Computed values

[DFT (PBEsol)] fluorite-type PtAl2 (space group Fm-3m): bulk modulus = 140 GPa
[DFT (PBEsol)] cubic NaZn3 (space group Pm-3m): bulk modulus = 45 GPa
[DFT (PBEsol)] cubic In3GaP4 (space group P-43m): bulk modulus = 71 GPa
[PET-OMAD-S (machine-learned potential)] rhombohedral HfZr2B6 (space group R-3m): bulk modulus = 227 GPa
[DFT (PBEsol)] cubic Li2S, at 10 GPa: bulk modulus = 78 GPa; vs experiment: Li2S (Fm-3m) at ambient pressure: bulk modulus = 41 GPa
[DFT (PBEsol)] NaN3 (space group R-3m): bulk modulus = 28 GPa; vs experiment: NaN3 (C2/m): bulk modulus = 17.56 GPa (equation of state)
[PET-OMAD-S (machine-learned potential)] 1T-PdTe2, at 2 GPa: bulk modulus = 87 GPa; vs experiment: PdTe2 (trigonal layered CdI2-type, P-3m1): bulk modulus = 62.9 GPa (powder, 300 K, high-pressure XRD)
[DFT (PBEsol)] tetragonal Li2CaGeO4 (space group I-42m): bulk modulus = 89 GPa
[DFT (PBEsol)] hexagonal VMo3N4 (space group P-6m2): bulk modulus = 374 GPa
[DFT (PBEsol)] tetragonal Mg2HgSSe2 (space group I-4m2): bulk modulus = 52 GPa
[MACE-MPA-0 (machine-learned potential)] hexagonal TaNbC2 (space group P-6m2): bulk modulus = 304 GPa
[PET-OMAD-S (machine-learned potential)] NbRu3Al2 (space group P-3m1): bulk modulus = 218 GPa
[r2SCAN meta-GGA] HfVWC2 (space group R3m): bulk modulus = 251 GPa
[DFT (PBEsol)] cubic AgI (space group Fm-3m): bulk modulus = 47 GPa; vs experiment: bulk modulus = 26 GPa (B1, 298 K, high-pressure phase, extrapolated to zero pressure, Birch-Murnaghan fit with K0' assumed 5.4, high-pressure X-ray diffraction)
[EAM (force field)] TiAl3-type TaNi3: bulk modulus = 219 GPa
[GFN1-xTB (tight binding)] Al4AsP3 (space group P-43m): bulk modulus = 70 GPa
[DFT (PBEsol)] face-centered cubic Hf: bulk modulus = 108 GPa; vs experiment: Hf (P63/mmc): bulk modulus = 108.5 GPa (Voigt-Reuss-Hill average from elastic constants)
[DFT (PBEsol)] α-GeTe: bulk modulus = 44 GPa; vs experiment: bulk modulus = 38.7 GPa (rhombohedral, ceramic, 300 K, derived from ultrasonic sound velocities)
[DFT (PBEsol)] trigonal Sn3Se2Te (space group P-3m1): bulk modulus = 53 GPa
[DFT (PBE)] trigonal CdZn2Se2Te (space group P3m1): bulk modulus = 48 GPa
[DFT (PBE)] rock-salt RbF: bulk modulus = 25 GPa; vs experiment: bulk modulus = 26.2 GPa (rocksalt, 293 K)
[DFT (PBEsol)] tetragonal Ga2SbP (space group P-4m2): bulk modulus = 65 GPa
[MACE-MPA-0 (machine-learned potential)] tetragonal Ti2CuIn (space group I4/mmm): bulk modulus = 104 GPa
[DFT (PBEsol)] cubic HfCu2In (space group Fm-3m): bulk modulus = 141 GPa
[DFT (PBEsol)] Li (space group Fm-3m): bulk modulus = 14 GPa; vs experiment: Li (Im-3m): bulk modulus = 11.6 GPa (300 K)
[DFT (PBE)] rhombohedral Ba2SrAl3Ge3H3 (space group R3): bulk modulus = 47 GPa
[DFT (PBEsol)] antiperovskite Sc3BPb: bulk modulus = 85 GPa
[DFT (PBEsol)] tetragonal TiPt2Al (space group P4mm): bulk modulus = 180 GPa
[DFT (PBEsol)] HfZrCSi (space group P4/mmm): bulk modulus = 161 GPa
[PET-OMAD-S (machine-learned potential)] cubic LaIr2 (space group Fd-3m): bulk modulus = 174 GPa
[r2SCAN meta-GGA] Ag: bulk modulus = 103 GPa; vs experiment: bulk modulus = 103.6 GPa (single crystal, from (C11+2C12)/3, ultrasonic)
[DFT (PBEsol)] CdZnS2 (space group P-4m2), -2.4% biaxial strain in the (001) plane: bulk modulus = 75 GPa